Computed values

Compound & Space group & measured & Functional & Remark & Result \\
\hline
LiAlTe2 & R3m & - & MACE-MPA-0 (machine-learned potential) & - & G$_H$ 11.63 GPa; E$_{Hill}$ 30.75 GPa; C$_{11}$ 45.80 GPa; C$_{12}$ 22.46 GPa; C$_{13}$ 17.00 GPa; C$_{33}$ 55.09 GPa \\
GaAlAsSb & P3m1 & - & LDA & - & G$_H$ 35.54 GPa; E$_{Hill}$ 90.01 GPa; C$_{11}$ 117.8 GPa; C$_{12}$ 43.27 GPa; C$_{13}$ 29.98 GPa \\
tetragonal RhCuAl$_2$ & P4/mmm, no. 123 & - & MACE-MPA-0 (machine-learned potential) & - & G$_H$ 64.84 GPa; E$_{Hill}$ 170.2 GPa; C$_{11}$ 195.2 GPa; C$_{12}$ 126.5 GPa; C$_{13}$ 124.1 GPa; C$_{33}$ 222.7 GPa \\
hexagonal CoNi$_4$Cu$_5$ & P$\bar{6}$m2, no. 187 & - & PET-OMat-S (machine-learned potential) & - & G$_H$ 71.11 GPa; E$_{Hill}$ 188.0 GPa; C$_{11}$ 296.0 GPa; C$_{12}$ 144.5 GPa; C$_{13}$ 96.33 GPa; C$_{33}$ 320.2 GPa \\
TaVSe5 & Pm & - & PET-OMAD-S (machine-learned potential) & doubtful: it relaxed to a cell whose proportions differ from the given one's by over 8% & G$_H$ 4.80 GPa; E$_{Hill}$ 12.35 GPa; Poisson's ratio (Voigt–Reuss–Hill average) 0.287; longitudinal sound velocity v$_l$ (polycrystalline) 1.776 km/s; shear sound speed (polycrystalline) 0.970 km/s; Θ$_D$ (elastic) 104.6 K \\
monoclinic NaLiSc$_2$Hf$_4$O$_{12}$ & Pm, no. 6 & - & MACE-MPA-0 (machine-learned potential) & - & G$_H$ 89.59 GPa; E$_{Hill}$ 224.3 GPa; Poisson's ratio (Voigt–Reuss–Hill average) 0.252; longitudinal sound velocity v$_l$ (polycrystalline) 6.146 km/s; shear sound speed (polycrystalline) 3.540 km/s; Θ$_D$ (elastic) 512.4 K \\
tetragonal LaTiSi & I4$_1$md, no. 109 & - & MACE-MPA-0 (machine-learned potential) & - & G$_H$ 23.26 GPa; E$_{Hill}$ 63.02 GPa; C$_{11}$ 83.48 GPa; C$_{12}$ 61.78 GPa; C$_{13}$ 64.18 GPa; C$_{33}$ 111.7 GPa \\
SnTi3N4Cl4 & Cmm2 & - & PET-OMat-S+D3(BJ) (machine-learned potential) & - & G$_H$ 28.69 GPa; E$_{Hill}$ 71.00 GPa \\
rutile NiF$_2$ & P4$_2$/mnm, no. 136 & shear modulus 45.2 GPa (single crystal, Voigt-Reuss-Hill average of measured single-crystal constants), C11 145 GPa (300 K, ultrasonic pulse superposition), C12 110.4 GPa (300 K, ultrasonic pulse superposition), C13 90.9 GPa (300 K, ultrasonic pulse superposition), C33 220.8 GPa (300 K, ultrasonic pulse superposition) & CHGNet 0.3.0 (machine-learned potential) & not the ground state & G$_H$ 21.86 GPa; E$_{Hill}$ 59.65 GPa; C$_{11}$ 85.73 GPa; C$_{12}$ 70.33 GPa; C$_{13}$ 58.12 GPa; C$_{33}$ 117.1 GPa \\
cubic GeCO$_4$ & F$\bar{4}$3m, no. 216 & - & PBEsol & doubtful: two programs disagree under PBEsol & G$_H$ 28.52 GPa; E$_{Hill}$ 80.64 GPa; C$_{44}$ 38.51 GPa; Poisson's ratio (Voigt–Reuss–Hill average) 0.414; longitudinal sound velocity v$_l$ (polycrystalline) 8.402 km/s \\
rhombohedral In$_4$AlN$_5$ & R$\bar{3}$m, no. 166 & - & MACE-MPA-0 (machine-learned potential) & - & G$_H$ 97.66 GPa; E$_{Hill}$ 249.6 GPa; C$_{11}$ 321.6 GPa; C$_{12}$ 139.3 GPa; C$_{13}$ 101.3 GPa; C$_{33}$ 358.6 GPa \\
cubic SnSiO$_4$ & F$\bar{4}$3m, no. 216 & - & PBEsol & - & G$_H$ 22.29 GPa; E$_{Hill}$ 62.71 GPa; C$_{11}$ 126.9 GPa; C$_{12}$ 104.7 GPa; C$_{44}$ 35.48 GPa \\
rhombohedral Mg$_5$Se$_2$Te$_3$ & R3m, no. 160 & - & PET-OMAD-S (machine-learned potential) & - & G$_H$ 10.52 GPa; E$_{Hill}$ 28.88 GPa; C$_{11}$ 55.98 GPa; C$_{12}$ 31.65 GPa; C$_{13}$ 26.31 GPa; C$_{33}$ 58.88 GPa \\
MgZnO2 & R-3m & - & rigid-ion Morse (force field) & - & G$_H$ 106.7 GPa; E$_{Hill}$ 267.1 GPa; ΔE relative to P$\bar{4}$m2 -117.0 meV/atom; Poisson's ratio (Voigt–Reuss–Hill average) 0.251; longitudinal sound velocity v$_l$ (polycrystalline) 7.684 km/s; shear sound speed (polycrystalline) 4.429 km/s \\
open-framework Si (Si24) & - & Si (Fd-3m): shear modulus 66.7 GPa (298 K, Voigt-Reuss-Hill average), Young's modulus 163 GPa (single crystal, listed for {111} crack plane); Si (cubic, Fd-3m): Poisson's ratio 0.28, transverse speed of sound 5.344 km/s (0 K); Si (diamond structure, Fd-3m): longitudinal speed of sound 8433 m/s; Si (diamond, Fd-3m): Knoop hardness 1150 kgf/mm² (300 K) & spline MEAM (force field) & - & G$_H$ 47.65 GPa; E$_{Hill}$ 125.2 GPa; Poisson's ratio (Voigt–Reuss–Hill average) 0.313; empirically predicted hardness H$_V$ 7.195 GPa; longitudinal sound velocity v$_l$ (polycrystalline) 8.888 km/s; shear sound speed (polycrystalline) 4.634 km/s \\
Li2MoO4 & Fd-3m & - & PET-OMAD-S (machine-learned potential) & - & G$_H$ 44.21 GPa; E$_{Hill}$ 112.0 GPa; C$_{11}$ 119.2 GPa; C$_{12}$ 60.53 GPa; C$_{44}$ 58.18 GPa; Poisson's ratio (Voigt–Reuss–Hill average) 0.267 \\
GaAs & - & shear modulus 46.6 GPa, Young's modulus 116 GPa, C11 118.1 GPa (zincblende, single crystal, pure), C12 53.8 GPa (zincblende, 300 K, recommended value), C44 59.44 GPa (β-ZnS type, single crystal, 298 K) & PBEsol & - & G$_H$ 41.69 GPa; E$_{Hill}$ 104.5 GPa; C$_{11}$ 109.3 GPa; C$_{12}$ 51.32 GPa; C$_{44}$ 53.18 GPa \\
tetragonal KYNb$_2$O$_6$ & P4/mmm, no. 123 & - & MACE-MPA-0 (machine-learned potential) & - & G$_H$ 63.84 GPa; E$_{Hill}$ 171.0 GPa; C$_{11}$ 316.0 GPa; C$_{12}$ 100.0 GPa; C$_{13}$ 101.8 GPa; C$_{33}$ 357.1 GPa \\
tetragonal LaSi$_2$NbO$_8$ & I$\bar{4}$m2, no. 119 & - & MACE-MPA-0 (machine-learned potential) & - & G$_H$ 54.69 GPa; E$_{Hill}$ 147.5 GPa; C$_{11}$ 268.1 GPa; C$_{12}$ 46.67 GPa; C$_{13}$ 122.9 GPa; C$_{33}$ 417.4 GPa \\
B1 NaI & - & shear modulus 8.5 GPa (cubic, polycrystal, 293 K), Young's modulus 22 GPa, C11 30.25 GPa, C12 9.12 GPa (single crystal, 300 K), C44 7.4 GPa (NaCl structure, single crystal, 298 K, adiabatic, ultrasonic), Poisson's ratio 0.27 (polycrystal, 298 K) & PET-OMAD-S+D3(BJ) (machine-learned potential) & - & G$_H$ 10.93 GPa; E$_{Hill}$ 27.74 GPa; C$_{11}$ 47.01 GPa; C$_{12}$ 6.47 GPa; C$_{44}$ 7.04 GPa; Poisson's ratio (Voigt–Reuss–Hill average) 0.269 \\
orthorhombic Sr$_2$ZrTiO$_6$ & Amm2, no. 38 & - & MACE-MPA-0 (machine-learned potential) & - & G$_H$ 46.58 GPa; E$_{Hill}$ 124.1 GPa; Poisson's ratio (Voigt–Reuss–Hill average) 0.332; longitudinal sound velocity v$_l$ (polycrystalline) 6.124 km/s; shear sound speed (polycrystalline) 3.073 km/s; Θ$_D$ (elastic) 427.7 K \\
tetragonal W$_3$VGeSi$_7$ & I4mm, no. 107 & - & PET-OMAD-S (machine-learned potential) & - & G$_H$ 158.3 GPa; E$_{Hill}$ 376.7 GPa; C$_{11}$ 428.9 GPa; C$_{12}$ 58.62 GPa; C$_{13}$ 94.77 GPa; C$_{33}$ 471.2 GPa \\
orthorhombic Mo$_2$CoNi & Pmmm, no. 47 & - & PET-OMat-S (machine-learned potential) & - & G$_H$ 102.6 GPa; E$_{Hill}$ 269.2 GPa; Poisson's ratio (Voigt–Reuss–Hill average) 0.312; longitudinal sound velocity v$_l$ (polycrystalline) 6.164 km/s; shear sound speed (polycrystalline) 3.223 km/s; Θ$_D$ (elastic) 456.4 K \\
Ca3Al & Fm-3m & - & PET-MAD-S 1.6 (machine-learned potential) & - & G$_H$ 14.27 GPa; E$_{Hill}$ 36.74 GPa; C$_{11}$ 36.87 GPa; C$_{12}$ 24.79 GPa; C$_{44}$ 25.05 GPa; Poisson's ratio (Voigt–Reuss–Hill average) 0.287 \\